First-principles data

Calculations on Cs2TiF4Cl2 (C2/m) ((001) biaxial strain, ε = -0.8%) with PBEsol (remark: without LO-TO splitting) yield a highest Γ-point phonon frequency of 584 cm^-1.
Calculations on FeCr2S4 (C2/m) (-2.4% biaxial strain in (001), no Poisson relaxation) with PBEsol (remark: without LO-TO splitting) yield a highest Γ-point phonon frequency of 471 cm^-1. Experimentally, unstrained FeCr2S4 (cubic spinel, Fd-3m) has a highest zone-centre phonon of 380 cm⁻¹ (single crystal, FIR reflectivity).
With r2SCAN, we obtain for SrHfO3 (R-3) (-1% biaxial strain in the (0001) plane) (remark: without LO-TO splitting) a highest Γ-point phonon frequency of 677 cm^-1.
Calculations on Ca2ZnNi2 (Immm) with LDA (remark: without LO-TO splitting) yield a highest Γ-point phonon frequency of 232 cm^-1.
Calculations on Zn4IrCu (I4/mmm) with PET-OMat-S (machine-learned potential) (remark: without LO-TO splitting) yield a highest Γ-point phonon frequency of 260 cm^-1.
With r2SCAN, we obtain for Cd2Hg2SSe2Te (Amm2) (remark: without LO-TO splitting) a highest Γ-point phonon frequency of 251 cm^-1.
With HSE06+D3(BJ), we obtain for 1T-VS2 (+2.4% axial strain in the [11-20] direction) (remark: without LO-TO splitting) a highest Γ-point phonon frequency of 436 cm^-1. Experimentally, unstrained VS2 (P-3m1) has a highest zone-centre phonon of 390 cm⁻¹ (powder, 5 K, far-infrared absorption in a CsI pellet).
Calculations on GaAl2As3 (P3m1) (+2% biaxial strain in the (10-10) plane) with r2SCAN (remark: without LO-TO splitting) yield a highest Γ-point phonon frequency of 365 cm^-1.
With r2SCAN, we obtain for 2H-AlP ((0001) biaxial strain, ε = +0.8%) (remark: without LO-TO splitting) a highest Γ-point phonon frequency of 432 cm^-1.
With HSE06, we obtain for Hf2PdAl3 (R-3m) (remark: without LO-TO splitting) a highest Γ-point phonon frequency of 465 cm^-1.
Calculations on Sn3SiGe4 (Pmm2) with GFN1-xTB (tight binding) (remark: without LO-TO splitting) yield a highest Γ-point phonon frequency of 351 cm^-1.
With PET-OMat-S (machine-learned potential), we obtain for Zr3Au6Fe2Co (C2/m) (on the lattice of Zr3Ir6Fe2Co) (remark: without LO-TO splitting) a highest Γ-point phonon frequency of 272 cm^-1.
With r2SCAN, we obtain for KN3 (P4/mmm) (remark: without LO-TO splitting) a highest Γ-point phonon frequency of 2235 cm^-1. As measured, KN3 (I4/mcm) has a highest zone-centre phonon of 2030 cm⁻¹ (powder, IR spectroscopy).
Calculations on Ag2MgSiS3Se (Cm) with PBEsol (remark: without LO-TO splitting) yield a highest Γ-point phonon frequency of 490 cm^-1.
With PET-OMAD-S (machine-learned potential), we obtain for Y2InSn (Amm2) (remark: without LO-TO splitting) a highest Γ-point phonon frequency of 170 cm^-1.
With r2SCAN, we obtain for weberite Sr2Sb2O7 (remark: without LO-TO splitting) a highest Γ-point phonon frequency of 776 cm^-1.
Calculations on CdSnSe2 (P4/mmm) (in the PbSnSe2 lattice) with PBEsol (remark: without LO-TO splitting) yield a highest Γ-point phonon frequency of 92 cm^-1.
Calculations on ZnHgC4N4Se3S (P1) with r2SCAN (remark: without LO-TO splitting) yield a highest Γ-point phonon frequency of 2214 cm^-1.
With r2SCAN, we obtain for SrCaPt3Zn (R3m) (+1.5% uniaxial strain along [1-100], other dimensions held) (remark: without LO-TO splitting) a highest Γ-point phonon frequency of 211 cm^-1.
With PBEsol, we obtain for Pt7Ni (Fm-3m) ((001) biaxial strain, ε = -1%) (remark: without LO-TO splitting) a highest Γ-point phonon frequency of 218 cm^-1.
With PET-MAD-S 1.6 (machine-learned potential), we obtain for SrCu2Se2 (I4/mmm) (remark: without LO-TO splitting) a highest Γ-point phonon frequency of 193 cm^-1.
Calculations on PbSiS2Se2 (C2) with PBEsol (remark: without LO-TO splitting) yield a highest Γ-point phonon frequency of 529 cm^-1.
With r2SCAN, we obtain for Sr2N2Cl (C2/c) (-3% biaxial strain in the (001) plane, other dimensions held) (remark: without LO-TO splitting) a highest Γ-point phonon frequency of 1291 cm^-1.
Calculations on cubic Cs2NaAlF6 (Fm-3m) (+2% biaxial strain in the (001) plane) with PET-OMat-S (machine-learned potential) (remark: without LO-TO splitting) yield a highest Γ-point phonon frequency of 497 cm^-1.
With vdW-DF2, we obtain for YAlCO (P6_3mc) (remark: without LO-TO splitting) a highest Γ-point phonon frequency of 749 cm^-1.
Calculations on CoNiCuSn2 (P3m1) ((11-20) biaxial strain, ε = +2%) with PBEsol (remark: without LO-TO splitting) yield a highest Γ-point phonon frequency of 269 cm^-1.
Calculations on GdCuOSe (P4/nmm) (+2.25% axial strain in the [100] direction) with HSEsol (remark: without LO-TO splitting) yield a highest Γ-point phonon frequency of 509 cm^-1.
Calculations on B11 TiCu ((110) biaxial strain, ε = -1.5%) with PBEsol (remark: without LO-TO splitting) yield a highest Γ-point phonon frequency of 321 cm^-1.
With PBEsol, we obtain for NaInSe2 (C2) (remark: without LO-TO splitting) a highest Γ-point phonon frequency of 227 cm^-1.
Calculations on AsOF (Pna2_1) (+1% axial strain in the [001] direction) with HSE06+D3(BJ) (remark: without LO-TO splitting) yield a highest Γ-point phonon frequency of 836 cm^-1.
Calculations on ZrPbPtS6 (P3m1) with rVV10 (remark: without LO-TO splitting) yield a highest Γ-point phonon frequency of 313 cm^-1.
With PBEsol, we obtain for Cd5SSe3Te (R3m) (at 2 GPa) (remark: without LO-TO splitting) a highest Γ-point phonon frequency of 286 cm^-1.